Simulation summary

AgZnPO4 (I-4)
functional: GW (G0W0@r2SCAN)
computed minimum direct band gap: 5.060 eV

(010)-oriented MgCd₂SSe₂ surface (Immm), film thickness 11.0 Å
functional: HSEsol
computed minimum direct band gap: 1.695 eV

(100)-oriented KPdH surface (Cmcm), film thickness 8.2 Å
functional: DFT (LDA)
computed minimum direct band gap: 0.482 eV

SC16 GaAs (Pa-3), (001) surface, 10.4 Å film
functional: hybrid DFT (HSE06)
computed minimum direct band gap: 1.227 eV
experiment: bulk GaAs (cubic, F-43m): band gap 1.4 eV (298 K)

cadmium(II) oxide (CdO) (Pm3̄n), (111) surface plane, film thickness 7.2 Å
functional: hybrid DFT (HSE06)
computed minimum direct band gap: 2.334 eV
experiment: CdO (Fm-3m): smallest direct gap 2.29 eV (polycrystal, optical, degenerate n-type, annealed at 1000 C, Burstein shifted, photocurrent spectroscopy)

Zr₂TiS₆ (C2/m), sheet, 1L
functional: HSE06+D3
computed minimum direct band gap: 1.591 eV

(010)-oriented CuHgSI surface (Pna2₁), film thickness 4.2 Å
functional: GAM
computed minimum direct band gap: 2.040 eV

(010)-oriented Cs₂In₂As₂O surface (C2/m), film thickness 10.8 Å
functional: HSE12
computed minimum direct band gap: 1.782 eV

indium(III) phosphide (InP), (110) surface plane, film thickness 18.7 Å
functional: hybrid DFT (HSE06)
computed minimum direct band gap: 1.663 eV
experiment: bulk InP (zinc blende, F-43m): band gap 1.34 eV (300 K)

CdSbO2F (P21/m), sheet, 2 layers
functional: HSE06+D3
computed minimum direct band gap: 3.215 eV

(100)-oriented In₄PAs₃ surface (Pmn2₁), film thickness 6.4 Å
functional: hybrid DFT (HSE06)
computed minimum direct band gap: 1.081 eV

potassium hexafluoroantimonate(V) (KSbF₆) (Fm3̄m), (001) surface plane, film thickness 4.5 Å
functional: HSE06@PBE
computed minimum direct band gap: 7.956 eV

Mg3N2 (P63/mmc), (10-10) surface, 6.0 Å film
functional: DFT (LDA)
computed minimum direct band gap: 0.553 eV
experiment: bulk Mg3N2 (Ia-3): band gap 2.8 eV

Ga₅AlP₄As₂ (Cm)
functional: hybrid DFT (HSE06)
computed minimum direct band gap: 2.154 eV

Cd3SnSe4 (I-42m), (100) surface, 15.6 Å film
functional: HISS
computed minimum direct band gap: 0.744 eV

(100)-oriented In₃Ga₂AsSb₄ surface (Imm2), film thickness 6.7 Å
functional: DFT (r2SCAN)
computed minimum direct band gap: 0.432 eV